At the DFT-PBEsol level, ordered Cd0.5Mg0.5S0.75Se0.25 (Pmm2) shows a theoretical band gap of 1.72 eV.
According to PBEsol+SOC, FrCsAgGaF6 (F-43m) has a theoretical band gap of 2.51 eV.
At the DFT-HSE06 level, CsBeAs (cesium beryllium arsenide) (C2/m) shows a theoretical band gap of 2.20 eV.
At the vdW-DF-C09 level, AgInSTe (Cc) shows a theoretical band gap of 0.26 eV.
At the DFT-HSE06 level, BaScGaTe4 (barium scandium gallium telluride) (P-42m) (keeping the BaAlGaTe4 lattice) shows a theoretical band gap of 2.45 eV.
At the TM level, BeLi2Cl4 (beryllium lithium chloride) (I-42m) (keeping the BeLi2Br4 lattice) shows a theoretical band gap of 5.71 eV.
Experiment gives unstrained CdSe (P63mc) a band gap of 1.8 eV (295 K). At the DFT-HSE06 level, CdSe (cadmium selenide) (R3m) (keeping the CdS lattice) shows a theoretical band gap of 1.89 eV.
At the M06 level, Sr2CaO3 (strontium calcium oxide) (P-3m1) (biaxially strained by -1% in the (0001) plane) shows a theoretical band gap of 5.59 eV.
Measurements on unstrained LiInSe2 (Pna21) find a band gap of 2.86 eV. According to r2SCAN+D3(BJ), LiInSe2 (lithium indium selenide) (P-4m2) (keeping the LiGaSe2 lattice) has a theoretical band gap of 2.07 eV.
At the DFT-HSE06 level, Zn4Si (zinc silicide) (I4/m) (keeping the Al4Si lattice) shows a theoretical band gap of 0.00 eV.
At the DFT-HSE06 level, Na2HOCl (P2_1/m) shows a theoretical band gap of 5.65 eV.
According to DFT-HSE06, BaLaGa2O6 (barium lanthanum gallium oxide) (Fm-3m) has a theoretical band gap of 0.00 eV.
According to DFT-HSE06, Li3InAl2Se6 (lithium indium aluminum selenide) (I-4) has a theoretical band gap of 3.37 eV.
According to r2SCAN+rVV10, ordered Zr0.25Ti0.75Zn (P4mm) has a theoretical band gap of 0.00 eV.
According to GAM, Ag2CdSnS4 (silver cadmium tin sulfide) (Pm) (remark: doubtful: so small a gap may close between the k-points) has a theoretical band gap of 0.10 eV.
According to mTASK, AgCu2PS4 (Pmn2_1) has a theoretical band gap of 2.37 eV.
At the DFT-HSE06 level, YSc2GaN4 (Pm) (on the lattice of YIn2GaN4) shows a theoretical band gap of 3.26 eV.
According to DFT-HSE06, PtN2 (platinum nitride) (Pa-3) (biaxially strained by +0.8% in the (001) plane) has a theoretical band gap of 2.25 eV.
At the DFT (LDA) level, Al5PSb4 (I-4) (-1.2% biaxial strain in the (001) plane) shows a theoretical band gap of 1.07 eV.
At the r2SCAN+D3(BJ) level, ZnTl2Se4 (I-4) (on the lattice of ZnIn2Se4) shows a theoretical band gap of 0.59 eV.
Measurements on N2 (Pa-3) find an optical gap of 8.5 eV (film, 6 K, VUV absorption). At the mBJ level, N (P-1) (at 2 GPa) shows a theoretical band gap of 8.80 eV.
According to DFT-HSE06, W3Al4 intermetallic (I4/mmm) (keeping the W3Si4 lattice) has a theoretical band gap of 0.00 eV.
According to HSE12, MgBeSi2P4 (I-4) has a theoretical band gap of 2.20 eV.
At the DFT-HSE06 level, V3W intermetallic (P4/mmm) shows a theoretical band gap of 0.00 eV.